Simulation summary

Crystal, Space group, System, Method, Remark, Result, measured
Hf₆W₃Mo₂Re₆Zn, C2, -, r2SCAN, -, shear modulus μ 80 GPa; elastic modulus (E) 214 GPa, -
PtRuP₈F₂₄, Cmm2, -, HSE06+D3, -, E_f -2.36 eV/atom, -
Gd₆O(CO₃)₆(OH)₄, P3, -, r2SCAN, -, cell volume per atom 10.4 Å³/atom, -
Tl₂Rh₅O₁₀, P2₁/m, (010) face, r2SCAN, -, E_surf 0.18 J m-2, -
Co₇Al, Fm-3m, (110) face, r2SCAN, -, E_surf 2.62 J m-2, -
zinc tin nitride (ZnSnN₂), P-4m2, -, HSE06, -, calculated energy gap 1.09 eV, -
HfTaB3, Cmcm, (101) surface, r2SCAN, -, E_surf 3.19 J m-2, -
Li₇ZnP, P3m1, (0001) face, RPBE, -, N adsorption energy (RPBE) -0.62 eV, -
Pd₃As₂Se₄, Pbca, -, PBEsol, -, bulk modulus B0 108 GPa, -
ordered Cd₀.₇₅Zn₀.₂₅O, Pmn2₁, point defect F_O, "derived from HSE06, and from a hydrogen-like model (on r2SCAN+rVV10's band mass), and from the study of a defect (r2SCAN+rVV10, against HSE06's band edges)", -, "E_f(ionized donor, EF = E_CBM) -0.86 eV", -
NaIn₂SbN₄, Pmn2₁, -, r2SCAN+rVV10, -, bulk modulus B0 113 GPa, -
Mo₂Ru₂N, P6₃/mmc, -, r2SCAN, -, bulk modulus B0 321 GPa, -
Pb₃In₂Te₃I₂, Cmcm, (010) face, r2SCAN, perhaps lowered by a distortion, E_surf 0.07 J m-2, -
Zr₃C₂Te, P6₃/mmc, -, r2SCAN, -, bulk modulus B0 164 GPa, -
KC6Sb3, P-3m1, -, r2SCAN, -, density ρ 4.24 g/cc; energy above the convex hull of competing phases 67 meV atom⁻¹; total DOS at the Fermi energy 0.40 per eV per atom, -
Ni₂PdGe₂, Cmcm, -, r2SCAN, -, cell volume per atom 14.6 Å³/atom, -
MgNi₂Ge, Pnma, -, r2SCAN, -, density ρ 6.42 g/cc; energy above the convex hull of competing phases 94 meV atom⁻¹; cohesive energy 3.98 eV/atom; total DOS at the Fermi energy 0.44 per eV per atom, -
Li2MgSnSe4, I-42m, -, QSGW with the vertex, -, "Eg (QSGW with vertex corrections) 3.44 eV; minimum vertical gap Eg,dir at the vertex-corrected QSGW level 3.44 eV", "Li2MgSnSe4 (orthorhombic diamond-like, Pmn21): band gap 2.62 eV (powder, 300 K, UV-vis-NIR diffuse reflectance); Li2MgSnSe4 (orthorhombic): band gap 2.62 eV"
Fe12CN2, P312, -, r2SCAN, -, cell volume per atom 10.8 Å³/atom, -
beryllium silicon nitride (BeSiN₂), Pmc2₁, -, "HSE06 with spin-orbit coupling where it matters, at 300 K", -, conduction-band DOS effective mass from HSE06 0.47 mₑ, -
MgPt₃Sn₅, Imm2, -, PBEsol, -, bulk modulus B0 105 GPa, -
rock-salt AgCl, Fm-3m, -, HSE06, -, calculated energy gap 2.40 eV, "band gap 3.25 eV (NaCl structure, indirect, at low temperature)"
Ba₃ZnOs₂O₉, P-3m1, -, r2SCAN, -, density ρ 8.41 g/cc; energy above the convex hull of competing phases -40 meV atom⁻¹; cohesive energy 5.43 eV/atom, -
SnOF₂, Cmcm, -, r2SCAN+rVV10, -, cell volume per atom 12.6 Å³/atom, -